DFT results

CoP3 (Im-3) was studied in HSE06, where its formation energy equals -0.49 eV/atom. Measurements on CoP3 (Im-3) find a formation enthalpy of -48.9 kcal/mol (298 K).
Within HSEsol, B20 PtAl (#198) is found to have a lattice parameter a of 4.844 Å. In experiments on PtAl (P213), a = 4.866 Å (FeSi type).
Within PBE0, monoclinic Ba3Sr2Ti5O15 (#12) is found to have a lattice parameter a of 16.723 Å, a cell parameter along the b axis of 5.579 Å, a c lattice constant of 6.833 Å and an angle between the a and c axes of 105.80 °.
orthorhombic CsSCN (#62) was studied in vdW-DF-cx, where its lattice parameter a equals 7.933 Å, its cell parameter along the b axis equals 6.223 Å and its c lattice constant equals 8.339 Å. Measurements on it find a = 7.978, b = 6.332, c = 8.332 Å (diffraction, on the paper's own axes).
rock-salt RbBr (Fm-3m) (on the r2SCAN+rVV10 structure) was studied in AFQMC (remark: in a supercell of 8 atoms, carried to the infinite crystal by the RPA), where its atomic volume equals 39.8 Å³ per atom. When it is measured, the volume is 40.65 Å³/atom (diffraction).
PtAs2 (Pa-3) was studied in OFR2, where its formation energy equals -0.59 eV/atom. Measurements on PtAs2 (Pa-3) find a formation enthalpy of -175.7 kJ/mol (powder, 298 K, torsion effusion decomposition pressures).
orthorhombic CsGeB3O7 (#33) was studied in optB86b-vdW, where its atomic volume equals 13.6 Å³ per atom. In the lab, it shows a volume of 13.69 Å³/atom (293 K, diffraction).
MnGeAs2 (I-42d) was studied in vdW-DF2, where its lattice parameter a equals 5.975 Å and its c lattice constant equals 11.613 Å.
α-Sc was studied in rVV10, where its polycrystalline shear modulus G equals 32.8 GPa, its aggregate Young's modulus equals 82.6 GPa, its ν (polycrystalline) equals 0.258, its C11 equals 104 GPa, its C12 equals 39.9 GPa and its C13 equals 30.0 GPa. In experiments on it, the shear modulus is 29.1 GPa (α, close-packed hexagonal, 300 K), the Young's modulus is 75.2 GPa (α, hcp, 300 K), the Poisson's ratio is 0.279 (α), the C11 is 98.1 GPa (α, close-packed hexagonal, single crystal, 300 K), the C12 is 39.7 GPa (single crystal) and the C13 is 29.5 GPa (single crystal, 300 K).
Within r2SCAN+rVV10, wurtzite CdSe (#186) is found to have a lattice parameter a of 4.317 Å and a c lattice constant of 7.041 Å. In experiments on it, a = 4.3, c = 7.02 Å (hexagonal, single crystal).
orthorhombic YbCl2 (#61) was studied in PBE0, where its formation energy equals -2.52 eV/atom. In experiments on it, the formation enthalpy is -800 kJ/mol (298 K).
scheelite-type SrWO4 (r2SCAN-optimized structure) was studied in HSE06, where its calculated E_gap equals 6.06 eV.
Within PBE+D3, cubic UO2 is found to have a polycrystalline shear modulus G of 91.6 GPa, an aggregate Young's modulus of 240 GPa, a ν (polycrystalline) of 0.308, a C11 of 382 GPa, a C12 of 121 GPa and a C13 of 121 GPa. Measurements on it find a shear modulus of 87 GPa (ceramic, 298 K), a Young's modulus of 230 GPa (ceramic, 298 K, theoretically dense), a Poisson's ratio of 0.31 (fluorite, polycrystal, 298 K), a C11 of 396 GPa (298 K, ultrasonic pulse) and a C12 of 121 GPa (fluorite, single crystal).
Cu2O(SO4) (C2/m) was studied in MS2, where its net magnetization equals 0.00 μB/atom. Measurements on CuS0.5O2.5 (alloy, C2/m) find a saturation moment per atom of 0.0575 μB (along b, 1.5 K, neutron diffraction).
orthorhombic CaSiN2 was studied in r2SCAN, where its calculated E_gap equals 4.02 eV. Experiment gives it an optical gap of 4.16 eV (orthorhombic, approximate value, diffuse reflection spectrum).
KIn(TeO3)2 (Pnma) was studied in HSE06, corrected for spin-orbit coupling, where its calculated E_gap equals 4.27 eV.
rock salt LiCl (#225) was studied in rev-vdW-DF2, where its longitudinal sound speed cl equals 5.57 km s⁻¹, its transverse speed of sound equals 3.33 km s⁻¹ and its Debye temperature TD equals 430 K. In experiments on it, the longitudinal speed of sound is 5.17 km/s (rock salt, 300 K, Hill average of single-crystal constants, ultrasonic pulse), the transverse speed of sound is 3.052 km/s (rock salt, 295 K, Hill average of single-crystal constants, ultrasonic pulse) and the Debye temperature is 429 K (NaCl structure, from elastic constants, near 0 K).
Li3NiCoMnO6 (C2) was studied in MS2, where its calculated E_gap equals 1.59 eV.
monoclinic CePO4 was studied in vdW-DF3-opt2, where its net magnetization equals 0.17 μB/atom.
Within BLYP, Nb2AlC MAX phase (#194) is found to have an atomic volume of 15.2 Å³ per atom.
tetragonal HfAg (#129) was studied in PET-OMat (a learned potential that was trained on PBE), at its own relaxed structure and not DFT's, where its atomic volume equals 19.6 Å³ per atom.
FeB-type MnB (Pnma) was studied in r2SCAN0, where its spin moment per Mn atom equals 3.52 μB.
Within PBEsol, orthorhombic BaFeF4 (#36) is found to have a high-frequency dielectric constant of 2.98.
monoclinic Ba2CuTeO6 (#12) was studied in vdW-DF3-opt2, where its spin moment per Cu atom equals 0.52 μB.